First-principles data

Crystal & Space group & Case & observed & Theory & Remark & Result \\
\hline
Al3GaSbAs3 & No. 6 & - & - & GGA-PBEsol & - & formation energy per atom -0.30 eV per atom \\
dihafnium sulfide & No. 194 & neutral hafnium vacancy (VHf), 24-atom supercell & - & PW91 & - & density of states within about 0.4 eV of the Fermi energy 0.508 states/eV per atom \\
galena (PbS) & Fm-3m & - & a = 5.93 Å (powder X-ray diffraction) & GGA-PBE & - & lattice constant a 6.008 Å \\
YScB4 & Pmmm & - & - & LDA & doubtful: it includes the strain energy of another functional's geometry & mixing energy relative to ScB2 and YB2 in the P6/mmm structure 30.03 meV per atom \\
tantalum metal & - & (110) thin film, thickness of about 14 Å, with substitution of the outermost Ta by Ti & - & GGA-PBE & - & magnetic moment 0.34 μB per atom \\
Al9Nb2Ti & No. 12 & neutral antisite titanium on the niobium sublattice (TiNb), pure-element reservoirs, 24-atom supercell & - & LDA & - & ΔE_f 0.05 eV \\
calcium bromide chloride & No. 10 & - & - & PET-OMAD-S+D3(BJ) (machine-learned potential) & - & volume 28.9 Å³ per atom \\
(11-20) AlAuTe2 surface & No. 156 & d_slab = 8.8 Å & - & GGA-PBEsol & - & E_vac − E_VBM 5.24 eV \\